{"compound": "BaZn3O4", "space_group": "I-42m", "method": "r2SCAN+rVV10", "volume [Å³ per atom]": 13.6}
{"compound": "tetragonal MoScBaKO₆", "space_group": "#129", "method": "r2SCAN", "volume [Å³ per atom]": 13.3}
{"compound": "HfTi3O8", "space_group": "P-1", "method": "r2SCAN+rVV10", "volume [Å³ per atom]": 12.5}
{"compound": "cubic Sn₈AuCo₁₅Mn₈", "space_group": "#216", "method": "r2SCAN", "volume [Å³ per atom]": 13.5}
{"compound": "monoclinic SnPd₂Ge", "space_group": "#11", "method": "r2SCAN", "volume [Å³ per atom]": 17.9}
{"compound": "orthorhombic ZrHfScBa₃O₈F", "space_group": "#74", "method": "HSE06", "volume [Å³ per atom]": 14.6}
{"compound": "tetragonal Si₄P₂S₅", "space_group": "#132", "method": "HSE06", "volume [Å³ per atom]": 38.9}
{"compound": "cubic La₃CTe", "space_group": "#221", "method": "r2SCAN+rVV10", "volume [Å³ per atom]": 27.3}
{"compound": "trigonal B₃C₂N₅", "space_group": "#156", "method": "r2SCAN+rVV10", "volume [Å³ per atom]": 6.2}
{"compound": "rhombohedral Mn₅O₈", "space_group": "#166", "method": "r2SCAN+U", "volume [Å³ per atom]": 10.7, "lab value": "Mn5O8 (C2/m): volume 10.42 Å³/atom (diffraction)"}
{"compound": "Ni2Pt3", "space_group": "I4/mmm", "method": "r2SCAN", "volume [Å³ per atom]": 13.6}
{"compound": "monoclinic HfB₂O₅", "space_group": "#15", "method": "r2SCAN", "volume [Å³ per atom]": 10.4}
{"compound": "hexagonal Hf₃InN₂", "space_group": "#194", "method": "r2SCAN", "volume [Å³ per atom]": 15.0}
{"compound": "GdGe26Si26Bi", "space_group": "R3m", "method": "HSEsol", "volume [Å³ per atom]": 21.4}
{"compound": "Mo2Os3Si", "space_group": "P63/mmc", "method": "LDA", "volume [Å³ per atom]": 14.3}
{"compound": "TmZrGa4", "space_group": "Imm2", "method": "r2SCAN", "volume [Å³ per atom]": 18.3}
{"compound": "Si8O17", "space_group": "Pmm2", "method": "r2SCAN", "volume [Å³ per atom]": 22.5}
{"compound": "monoclinic SnK₂Cl₄", "space_group": "#9", "method": "r2SCAN", "volume [Å³ per atom]": 29.5}
{"compound": "rhombohedral Cr₈GaTe₁₆", "space_group": "#166", "method": "r2SCAN+rVV10", "volume [Å³ per atom]": 26.4}
{"compound": "BaAs", "space_group": "P-62m", "method": "r2SCAN", "volume [Å³ per atom]": 36.4}
{"compound": "Pt12AlSn11Te12", "space_group": "P1", "method": "r2SCAN+rVV10", "volume [Å³ per atom]": 22.9}
{"compound": "monoclinic Mo₇V₂Cu₂S₁₈", "space_group": "#12", "method": "r2SCAN", "volume [Å³ per atom]": 17.9}
{"compound": "CoRhGe2", "space_group": "P21/m", "method": "r2SCAN", "volume [Å³ per atom]": 14.2}
{"compound": "HfMo7N12", "space_group": "Cm", "method": "r2SCAN", "volume [Å³ per atom]": 11.3}